First-principles data

According to rSCAN, a 2D form of PbSe has a lowest optical-branch frequency at the BZ center (negative for an imaginary mode) of 141.7 cm^-1.

According to LAK, GaBSb2 (space group R3m) (at 3 GPa) (remark: doubtful: the gap is so narrow that the bands may be crossed or inverted) has a computed minimum direct band gap of 0.051 eV.

At the SCAN level, LaNbO4 (space group Cmmm) shows a CBM effective mass of 0.81 m₀.

According to LDA, GaAl (space group C2/m) (+3% biaxial strain in the (001) plane, other dimensions held) (remark: doubtful: the k-mesh, or the interpolation on it, may be too coarse) has an electronic density of states near the Fermi level (within about 0.2 eV) of 0.388 states/eV per atom.

When CuSe (P63/mmc) is measured, the volume is 19.31 Å³/atom (diffraction). According to r2SCAN+D3(BJ), klockmannite CuSe (space group P63/mmc) has a cell volume per atom of 19.5 Å³ per atom.

At the PW91 level, Co3Fe (space group Pm-3m) shows an electronic density of states near the Fermi level (within about 0.2 eV) of 1.020 states/eV per atom, a spin polarisation near the Fermi level of -67.57 % and a maximum spin magnetic moment on a single atom of 2.595 μB.

At the PBE+D3(BJ) level, KCuH2O2 (space group Pm) shows a CBM effective mass of 0.62 m₀.

According to PBE+D3, Al4PSb3 (space group Pmm2) (+2% biaxial strain in the (001) plane) (remark: doubtful) has a hole effective mass mh* harmonically averaged over directions of 0.202 m₀.

According to r2SCAN+SOC, ThBi2 (space group P4/nmm) (at 2 GPa) has a computed VBM–CBM gap of 0.00 eV.

According to GGA-PBE, AuAg9InSn (space group P4mm) (-1% uniaxial strain along [001]) has a cell volume per atom of 18.9 Å³ per atom.

In the lab, CoFe (Pm-3m) at ambient pressure shows an ordered moment of 2.9 μB (for Fe). At the r²SCAN level, CoFe (space group R-3m) (at 7.5 GPa) shows an electronic density of states near the Fermi level (within about 0.2 eV) of 0.771 states/eV per atom, a mean Fermi velocity ⟨vF⟩ of 3.600 10⁵ m/s, a spin polarisation near the Fermi level of -66.22 % and a maximum spin magnetic moment on a single atom of 2.808 μB.

According to GLLB-SC, ZrSiC2 (space group Cm) (-1% uniaxial strain along [001]) has a computed VBM–CBM gap of 0.72 eV.

According to r²SCAN, ZrSi (space group Fm-3m) has an incompressibility of 116 GPa.

At the vdW-DF-C09 level, Ba2ZrPbO6 (space group P4/mmm) (+1% biaxial strain in the (110) plane) shows a CBM effective mass of 0.27 m₀.

Experimentally, Bi2Se3 (R-3m) has a bulk modulus of 53 GPa (rhombohedral tetradymite, 300 K, high-pressure powder XRD). According to GFN1-xTB (tight binding), rhombohedral Bi2Se3 (space group R-3m) has an incompressibility of 45 GPa.

According to GGA-PBE, a 2D form of Bi3P4 has a work function φ of 5.49 eV.